Q: What does PBE+D3 give for the (11-20) surface of Si2CGe (R3m) (3.6 Å film)?
A: The calculated VBM–CBM gap is 0.88 eV.

Task: estimate the DFT (LDA) result for a neutral Cd vacancy defect (VCd) in Cs2CdPbF6 (Fm-3m) (40-atom simulation cell, with respect to the elemental phases) (remark: doubtful: it includes the strain energy of another functional's geometry).
Answer: E_f 5.14 eV

Q: What does DFT (PBEsol) give for the (001) surface plane of magnesium acetylide (I4/mmm) (14.1 Å slab)?
A: The surface energy is 1.08 J m⁻².

Q: What does PET-MAD-S 1.6 (machine-learned potential) give for substitutional W on the Ta site (WTa) (site 2 of 2) in ordered Ta0.5Nb0.5As0.25P0.75 (C2) (1 in every 8 substituted)?
A: The ΔE_sub is 1.34 eV.

Q: What does PBE+D3(BJ) give for a freestanding sheet of HfSnS2Se2 (P2/m) (2-layer)?
A: The mean NN distance is 2.609 Å, the thickness between the outermost atoms is 9.214 Å and the mean interlayer distance is 5.978 Å.

Task: estimate the PET-OMat-S (machine-learned potential) result for Ti4AlSi4Ge3 (C2).
Answer: atomic volume 15.2 Å^3/atom

Q: What does DFT (r2SCAN) give for anhydrite (calcium sulfate)?
A: The a-axis length is 7.004 Å, the unit-cell parameter b is 6.202 Å and the lattice parameter c is 7.011 Å.
Measurements on it find a = 6.992, b = 6.241, c = 7 Å (diffraction, on the paper's own axes).

Task: estimate the r2SCAN+rVV10 result for the (010) surface plane of TaWMo2Si8 (Cmm2) (3.9 Å slab).
Answer: WF 4.54 eV